Simulation summary

With DFT (PBEsol), we obtain for AlSiSb [P3̄m1, #164] a formation enthalpy of 0.11 eV per atom. With DD-r2SCANH, we obtain for ScTaO4 [P1] a calculated band-gap energy of 5.44 eV. Calculations on Mg6Ir2Ag [P-3m1] with HSE06 hybrid DFT yield a bulk modulus of 85 GPa. In the lab, NbAs (I41md) shows a band gap of 0 eV (metallic, no gap). Calculations on NbAs [Cmcm] with HISS yield a calculated band-gap energy of 0.00 eV. Calculations on WSn₂S₆ [R3̄, #148] with rVV10 yield a lowest q = 0 optical phonon frequency ν_opt (minus sign if imaginary) of -72.15 cm-1. Calculations on MgZnGaAl₂ [I4mm, #107] with DFT (PBEsol) (remark: without LO-TO splitting) yield an ω_max(Γ) of 310 cm-1. Calculations on BeHgZn₃Se₅ [C2, #5] (Imm2 ordered phase, 20% dissimilar pairs) with HSE06 hybrid DFT yield a total energy minus that of the Imm2 configuration in which 40% of pairs are unlike of -1.873 meV atom⁻¹. In experiments on Ge (Fd-3m), the Poisson's ratio is 0.27 (298 K), the microindentation hardness is 800 kgf/mm² (single crystal), the longitudinal speed of sound is 5400 m/s, the transverse speed of sound is 3.1 km/s (293 K) and the Debye temperature is 360 K (approximate value). With Tersoff (force field), we obtain for 2H-Ge an elastic modulus C44 of 53.63 GPa, a Poisson's ratio from the Hill-averaged bulk and shear moduli of 0.195, a theoretical Vickers hardness (Hv, empirical model) of 8.770 GPa, a longitudinal wave speed cL in a polycrystal of 5.362 km s⁻¹, a transverse elastic wave velocity in the polycrystal of 3.301 km s⁻¹ and a Debye temperature from elastic constants of 383.4 K.